Experimentally, undoped PbS0.5Se0.5 (alloy, Fm-3m) has a band gap of 0.33 eV (300 K). According to LDA, an I$_\text{Se}$ center in Pb$_{2}$SSe (space group P4/mmm) (25% I substitution) has a computed max. energy gap near E$_{F}$ of 0.288 eV and a computed HOMO-LUMO energy gap ΔE$_{HL}$ of 0.000 eV.

According to PBEsol, a V$_\text{O}^{×}$ center (site 2 of 2) in BaSr$_{2}$Ti$_{3}$O$_{9}$ (space group P$\bar{3}$m1) (30-atom cell, chemical potentials of the pure elements) has a defect formation enthalpy ΔH$_{f}$ of 5.24 eV.

At the PBEsol level, Sr$_{4}$Pt$_{3}$AuAs$_{4}$ (space group Pmm2) (remark: doubtful) shows a density of states within about 0.4 eV of the Fermi energy of 0.429 states/eV per atom.

At the PBE+U level, ZrTi3O8 (space group Pm) shows a computed max. energy gap near E$_{F}$ of 3.238 eV and a computed HOMO-LUMO energy gap ΔE$_{HL}$ of 3.238 eV.

According to PBEsol, YInAlN$_{3}$ (space group P3m1) has a mean atomic volume of 11.7 Å^3/atom.

At the PBE level, a TiTaS$_{2}$(100) slab (space group Imm2) (6.6 Å thick layer) shows a work function φ of 3.77 eV.

According to SevenNet-l3i5 (machine-learned potential), a ZrTa(010) slab (space group Cmmm) (11.9 Å thick layer) has a surface energy per unit area of 1.09 J m-2.

According to PBE, Na$_{2}$AgCuO$_{4}$ (space group P$\bar{1}$) has a lattice parameter a of 3.645 Å, a cell length b of 5.478 Å and a c-axis lattice parameter of 5.573 Å.

At the PW91 level, HfZrSi2S2 (space group Imma) (remark: doubtful: it includes the strain energy of another functional's geometry) shows a ΔE$_{f}$ of -1.17 eV per atom.

In the lab, the (0001) surface of Ti (P63/mmc) shows a work function of 4.45 eV ((0001) face). According to PBE, an alpha-titanium(0001) slab (4.6 Å thick layer) has a work function φ of 4.23 eV.

According to PW91, hexagonal Pd2Ge (space group P-62m) (remark: doubtful: it includes the strain energy of another functional's geometry) has a ΔE$_{f}$ of -0.50 eV per atom.

At the rSCAN level, an ultrathin sheet of ZnSnI$_{2}$Br$_{4}$ (remark: doubtful: it includes the strain energy of another functional's geometry) shows an E$_{mix}$ (reference: ZnSnBr$_{6}$ and ZnSnI$_{6}$ sheets of the same type) of 4.420 meV/atom.

When GaP (F-43m) is measured, the longitudinal speed of sound is 6.33 km/s, the transverse speed of sound is 3.75 km/s and the Debye temperature is 446 K (sphalerite). At the PBE+D3(BJ) level, zinc-blende GaP (space group F-43m) shows a longitudinal sound speed in the polycrystalline material of 6.149 km/s, a polycrystalline transverse sound velocity of 3.523 km/s and a Debye temperature from elastic constants of 424.7 K.

According to r2SCAN, a neutral N vacancy (next to 6 Zr) in Hf3Zr2N5 (space group R-3m) (30-atom cell) has a density of states within about 0.4 eV of the Fermi energy of 0.302 states/eV per atom.

According to LDA, a sheet of Hf3SeS5 has a computed energy gap of 0.89 eV.

At the PBEsol level, KNaTaNbO6 (space group Pmmm) (remark: doubtful) shows a harmonic mean of the directional hole effective masses of 1.523 m_0.

According to LDA, a Ba$_{2}$SrSi$_{6}$(11$\bar{2}$0) slab (space group P$\bar{3}$m1) (8.0 Å thick layer) (remark: doubtful: it includes the strain energy of another functional's geometry) has a surface energy per unit area of 0.72 J m-2.

According to PBEsol, AgH (space group P3m1) has a lattice parameter a of 3.150 Å and a c-axis lattice parameter of 5.057 Å.

According to PBE, an In$_\text{Zn}$ center (site 3 of 6) in ZnS (zinc sulfide) (space group Cm) (1-in-18 replacement) (remark: doubtful: the moment doesn't fit the electron count, so bands are partly filled on this k-mesh) has a total magnetization of the cell of 0.875 Bohr magnetons and a maximum atom-resolved spin moment of 0.228 Bohr magnetons.

At the PBEsol level, a (001) slab of stolzite (lead tungstate) (6.0 Å thick layer) shows a surface energy per unit area of 0.26 J m-2.

At the PBEsol level, a V$_\text{Al}^{×}$ center in tetragonal Pt$_{3}$Al (space group P4/mbm) (supercell size: 32 atoms, chemical potential limit: Pt-rich) shows a defect formation enthalpy ΔH$_{f}$ of 1.08 eV.

As measured, KO3Cl (P21/m) has a volume of 17.05 Å³/atom (diffraction). At the PBE+D3 level, monoclinic KO$_{3}$Cl (space group P2$_{1}$/m) shows a mean atomic volume of 18.1 Å^3/atom.

At the r2SCAN+D3(BJ)-ATM level, a V$_\text{C}^{×}$ center (site 4 of 8) in ZrSnC$_{2}$ (space group P3m1) (48-site supercell) shows a computed HOMO-LUMO energy gap ΔE$_{HL}$ of 0.000 eV.

According to PBEsol, a V$_\text{O}^{×}$ center (site 1 of 6) in Be$_{5}$ZnO$_{6}$ (space group Cm) (36-atom cell, chemical potentials of the pure elements) (remark: doubtful: it includes the strain energy of another functional's geometry) has a defect formation enthalpy ΔH$_{f}$ of 7.56 eV.